DFT results

Q: What does r2SCANh give for Br6Ca2InNa (#146)?
A: The theoretical band gap E_g is 4.21 eV.

Task: estimate the GGA-PBEsol result for PbSSe (#46).
Answer: theoretical band gap E_g 0.00 eV

Q: What does vdW-DF-cx give for CaClNSr (#160)?
A: The theoretical band gap E_g is 2.18 eV.

Q: What does HISS give for zinc-blende GaSb (F-43m) (+3.6% shear strain between [001] and [110])?
A: The theoretical band gap E_g is 0.87 eV.
Experimentally, unstrained GaSb (sphalerite, F-43m) has a band gap of 0.68 eV (298 K).

Q: What does evGW@r2SCAN give for In2Al3N5 (R3m)?
A: The theoretical band gap E_g is 2.35 eV.

Q: What does HSE give for BaCuAl6 (P4/mmm)?
A: The theoretical band gap E_g is 0.00 eV.

Q: What does HSE06+D3(BJ) give for ordered In0.5Ga0.5S0.5Te0.5 (#164)?
A: The theoretical band gap E_g is 0.47 eV.

Q: What does r²SCAN give for Cu2ZnI4 (I-42m)?
A: The theoretical band gap E_g is 2.13 eV.
As measured, Cu2ZnI4 (I-42m) has a band gap of 3.1 eV (film, optical absorption).

Task: estimate the HISS result for NiAs-type PtSn (under biaxial strain of -0.75% in the (0001) plane).
Answer: theoretical band gap E_g 0.00 eV
As measured, unstrained PtSn (B8_1, P63/mmc) has a band gap of 0 eV (a metal, no gap).

Task: estimate the DFT-LDA result for CaRhSn5 (#123).
Answer: theoretical band gap E_g 0.00 eV

Task: estimate the HSE result for Sr2PdPtH8 (C2/m).
Answer: theoretical band gap E_g 2.41 eV

Q: What does r²SCAN give for AuB4Ba2Ir2Rh (#21)?
A: The theoretical band gap E_g is 0.00 eV.

Task: estimate the HSE result for ordered In0.5Ga0.5 (#123) (lattice parameters set to InSn values).
Answer: theoretical band gap E_g 0.00 eV

Task: estimate the HSE result for 2H-zinc monoselenide (+1.8% [11-20]/[1-100] shear strain).
Answer: theoretical band gap E_g 2.43 eV
As measured, unstrained ZnSe (wurtzite, P63mc) has a band gap of 2.8 eV.

Q: What does optPBE-vdW give for CoSn (#11) (lattice parameters set to AuSn values)?
A: The theoretical band gap E_g is 0.00 eV.
In the lab, unstrained CoSn (P6/mmm) shows a band gap of 0 eV (metallic, no gap).

Q: What does DFT-LDA give for HfIn3Li2 (#123)?
A: The theoretical band gap E_g is 0.00 eV.

Task: estimate the SCAN result for ordered Ti0.25Hf0.75S0.25Se1.75 (#156).
Answer: theoretical band gap E_g 0.29 eV

Q: What does DFT-LDA give for GaNiTa (#216) (under biaxial strain of +2% in the (001) plane, other dimensions fixed)?
A: The theoretical band gap E_g is 0.19 eV.

Q: What does M08-HX give for Al2BaMoO9Sr2 (#164)?
A: The theoretical band gap E_g is 5.57 eV.

Q: What does r2SCAN+D4 give for ordered In0.25Ga0.75P0.75As0.25 (#8)?
A: The theoretical band gap E_g is 1.38 eV.

Task: estimate the HISS+SOC result for GeLaRh (#187).
Answer: theoretical band gap E_g 0.00 eV

Task: estimate the GW (G₀W₀@r2SCAN) result for R-Nb2O5 (C2/m) (-1% uniaxial strain along [010]).
Answer: theoretical band gap E_g 3.85 eV
As measured, unstrained Nb2O5 (phase not stated) has a band gap of 3.48 eV.

Task: estimate the HSE result for Al3Ir2Rh (#65) (under biaxial strain of -2% in the (001) plane).
Answer: theoretical band gap E_g 0.00 eV

Q: What does r²SCAN give for C4SiTaV2 (#156) (under biaxial strain of +2% in the (10-10) plane, other dimensions fixed)?
A: The theoretical band gap E_g is 0.00 eV.